crystal; space group; system; functional; result; experimental value
γ''-NbNi3; I4/mmm; -; LDA; volume 11.6 Å³ per atom; volume = 12.14 Å³/atom (diffraction)
ZnKAs; #187; -; AM05; calculated band gap 0.33 eV; -
antifluorite K2Se; Fm-3m; -; r²SCAN; volume 37.8 Å³ per atom; volume = 37.69 Å³/atom (diffraction)
AlBNP; #156; -; HSE06; calculated smallest direct gap 2.218 eV; -
rock-salt potassium fluoride; -; at 15 GPa; PBE; volume 15.3 Å³ per atom; KF (Fm-3m) at ambient pressure: volume = 19.11 Å³/atom (diffraction)
tetragonal perovskite PTO; -; at 20 GPa; PBEsol; bulk modulus 260 GPa; PbTiO3 (P4mm) at ambient pressure: bulk modulus = 81.56 GPa
zinc telluride; -; at 1 GPa; Stillinger-Weber (force field); volume 27.9 Å³ per atom; ZnTe (F-43m) at ambient pressure: volume = 28.22 Å³/atom (diffraction)
CdI2-type palladium ditelluride; -; +1.6% biaxial strain parallel to (0001), zero out-of-plane strain; PBEsol; "lowest optical phonon at the zone centre (negative if imaginary) 71.29 cm⁻¹; resistivity from phonons at 300 K (in the basal plane) 18.85 μΩ cm; resistivity from phonons at 300 K (along c) 23.73 μΩ cm; electron-phonon coupling constant λ 0.524; electrons' mean free path at 300 K 7.473 nm"; "unstrained PdTe2 (P-3m1): resistivity = 23 μΩ cm (single crystal, 295 K, electrical transport), electron–phonon coupling constant = 0.572 (by McMillan's formula, McMillan equation); unstrained PdTe2 (layered transition metal dichalcogenide, P-3m1): resistivity = 44 μΩ cm (single crystal, in the basal plane, 295 K, four-point resistivity)"